The (110) surface of B2 PdCu (Pm-3m) (6.3 Å film) was studied in MEAM (force field), where its surface energy σ equals 1.5 J/m2.
The (10-11) surface of Y2TeO6 (R-3) (19.5 Å film) was studied in PBEsol, where its mean nearest-neighbor separation equals 1.970 angstrom, its vertical distance between the film's topmost and bottommost nuclei equals 18.07 angstrom and its smallest interatomic separation equals 1.884 angstrom.
Within HSE06+D3(BJ), LaY2LuO6 (Pm, #6) is found to have a calculated maximum gap around the Fermi energy of 5.510 eV and a calculated gap between the highest occupied and lowest unoccupied levels of 5.510 eV.
Within PBEsol, a neutral Zn vacancy defect (next to 3 S and 1 Te) in ordered ZnS0.5Te0.5 (R3m, #160) (28 atoms per supercell, pure elements as reference) is found to have an energy of formation of 1.9 eV.
Within LDA, an ultrathin sheet of ordered ZrSe1.5S1.5 (Pm, #6) (thickness of 2 layers) (remark: doubtful) is found to have a conduction band minimum below the vacuum level of 5.2 eV.
Within r²SCAN, a neutral Hf vacancy defect in HfNbC2 (P4/mmm, #123) (32 atoms per supercell) is found to have an electronic density of states near the Fermi level (within about 0.4 eV) of 0.251 states/eV per atom.
Within PBE, Cd3Ag3Sn2 (Pmm2, #25) is found to have a cell volume per atom of 22 Å3/atom.
Within PBEsol, NaSbTe2 (R-3m, #166) is found to have a calculated maximum gap around the Fermi energy of 0.681 eV and a calculated gap between the highest occupied and lowest unoccupied levels of 0.681 eV. In the lab, NaSbTe2 (alloy, Fm-3m) shows a band gap of 0.47 eV.
Within MACE-MPA-0 (machine-learned potential), Si substituting for Ga in YScGaN3 (P3m1) (1 in 4) is found to have a substitutional energy of -0.2 eV.
A neutral Ca antisite on the Sc site in CaScPt4 (F-43m, #216) (24 atoms per supercell, pure elements as reference) was studied in PBEsol, where its energy of formation equals 0.0 eV.
The (010) surface of AuAg (Pmmn) (12.1 Å film) was studied in rSCAN (remark: doubtful: it includes the strain energy of another functional's geometry), where its surface energy σ equals 1.0 J/m2.
HfZrGeSiO8 (I-4, #82) was studied in MACE-MPA-0 (machine-learned potential), where its formation enthalpy equals -3.0 eV/atom.
Within PBE0@PBE, a sheet of Sn3S4Se2 (C2/m) (2 layers) is found to have a calculated band-gap energy of 2.2 eV.
An ultrathin sheet of ordered Hf0.25Zr0.75S2 (P-3m1, #164) (thickness of 2 layers) was studied in LDA, where its conduction band minimum below the vacuum level equals 5.6 eV.
A neutral Si vacancy defect (site 6 of 6) in ordered Si0.5Ge0.5 (Cm, #8) (36 atoms per supercell) was studied in LDA, where its mean outward relaxation of the nearest neighbours around the defect equals -0.270 angstrom and its displacement d_max of the most displaced host atom equals 0.387 angstrom.
Within PET-MAD-S 1.6+D3(BJ) (machine-learned potential), β-zirconium nitride chloride is found to have a cell volume per atom of 17 Å3/atom. Experimentally, it has a volume of 17.29 Å³/atom (diffraction).